Simulation summary

Within LDA, LiS2Y (space group R-3m, #166) is found to have a bulk modulus B0 of 57 GPa.
Within PBE, NbW3 (space group Pm-3m, #221) is found to have a calculated energy gap of 0.0 eV.
Within PBEsol, AlP2Sc (space group P-4m2, #115) is found to have a calculated energy gap of 0.9 eV.
Measurements on unstrained Pt (Fm-3m) find a volume of 15.09 Å³/atom (diffraction). Within LDA, Pt (space group Fm-3m, #225) (uniaxial strain ∥ [110]: -0.8%) is found to have a mean atomic volume of 15 Å^3/atom.
Within PET-OMAD-S (machine-learned potential), CoNiSi4 (space group P4/mmm, #123) is found to have a bulk modulus B0 of 172 GPa.
In the lab, AlAs (F-43m) shows a volume of 22.67 Å³/atom (diffraction). zinc-blende AlAs was studied in PBEsol, where its mean atomic volume equals 23 Å^3/atom.
Within PBEsol, PbGeO4 (space group I41md) is found to have a mean atomic volume of 12 Å^3/atom.
GaInN3Sc (space group P3m1, #156) was studied in PBEsol, where its CBM effective mass equals 0.37 m_e.
Within LDA, CaGe2 (space group I4/mmm, #139) is found to have a mean atomic volume of 23 Å^3/atom.
In the lab, Ga2Se4Zn (I-4) shows a highest zone-centre phonon of 259 cm⁻¹ (room-temperature Raman). Within PET-OMAD-S (machine-learned potential), defect chalcopyrite Ga2Se4Zn (space group I-4, #82) (remark: without LO-TO splitting) is found to have a highest Γ-point phonon frequency of 253 cm⁻¹.
Within PBEsol, K3OI (space group Pm-3m) is found to have a hole eff. mass (directional harmonic avg.) of 1.198 m_e.
Within PBE, ScInN2 (space group P4/mmm) (+3.6% shear strain between [001] and [110]) is found to have a strain energy of 6.354 meV/atom and a tangential stress of 4.588 GPa.
Within PET-OMAD-S (machine-learned potential), RbK3I4 (space group Pm-3m) is found to have a transverse acoustic velocity vT in polycrystalline form of 1.248 km s⁻¹ and a ΘD (elastic) of 117.1 K.
Experimentally, unstrained NNb (P63/mmc) has a volume of 10.55 Å³/atom (diffraction). delta′-NNb (space group P6_3/mmc, #194) ((0001) biaxial strain, ε = +2%) was studied in r2SCAN, where its mean atomic volume equals 11 Å^3/atom.
L12 Ir3V was studied in PBEsol, where its highest zone-center phonon frequency of the computed cell equals 241.4 cm⁻¹, its Hill-averaged Poisson ratio equals 0.227, its isotropic aggregate VP equals 5.950 km s⁻¹, its transverse acoustic velocity vT in polycrystalline form equals 3.535 km s⁻¹ and its ΘD (elastic) equals 487.3 K.
Within r2SCAN, cubic BiK3 (space group Fm-3m, #225) (under an applied pressure of 1 GPa) (remark: doubtful) is found to have a hole eff. mass (directional harmonic avg.) of 0.434 m_e.